How well do first-principles methods describe Co2C (Pnnm)?

Volume
- calculated, PBE: 9.105 Å³/atom
- calculated, PET-MAD-S 1.6 (machine-learned potential): 8.871 Å³/atom
- calculated, r²SCAN+rVV10: 8.809 Å³/atom
- calculated, HISS: 8.476 Å³/atom
- calculated, LDA: 8.625 Å³/atom
- calculated, OFR2: 8.879 Å³/atom
- calculated, MS-B86bl: 8.886 Å³/atom
- calculated, WC: 8.918 Å³/atom
- calculated, PET-OMAD-S (machine-learned potential): 8.764 Å³/atom
- calculated, HSE06: 8.646 Å³/atom
- calculated, HSEsol: 8.445 Å³/atom
- calculated, PBEsol: 8.79 Å³/atom
- calculated, SevenNet-l3i5 (machine-learned potential): 9.144 Å³/atom
- calculated, r2SCAN: 8.917 Å³/atom
- measured: 9.38 Å³/atom (diffraction)

Density
- calculated, LDA: 8.335 g/cm³
- calculated, PBEsol: 8.179 g/cm³
- calculated, r2SCAN: 7.98 g/cm³
- calculated, PBE: 7.896 g/cm³
- measured: 7.651 g/cm³ (X-ray)
- measured: 7.67 g/cm³ (X-ray density)
- measured: 7.76 g/cm³

Formation energy
- calculated, LDA: -0.037 eV/atom
- calculated, HSE06: 0.597 eV/atom
- calculated, PBE: 0.105 eV/atom
- calculated, r2SCAN: 0.251 eV/atom
- calculated, PET-OMat-S (machine-learned potential): 0.078 eV/atom
- calculated, PBEsol: 0.016 eV/atom
- calculated, optB86b-vdW: 0.036 eV/atom
- calculated, MS-B86bl: 0.21 eV/atom
- calculated, MACE-MPA-0 (machine-learned potential): 0.112 eV/atom
- measured: 16.7 kJ/mol, or 0.0577 eV/atom (formation enthalpy, 298 K)
- measured: 16.72 kJ/mol, or 0.057764 eV/atom (formation enthalpy, 298 K)
- measured: 4 kcal/mol, or 0.0578 eV/atom (formation enthalpy, orthorhombic, 298 K)
- measured: 16.8 kJ/mol, or 0.058 eV/atom (formation enthalpy, 298 K)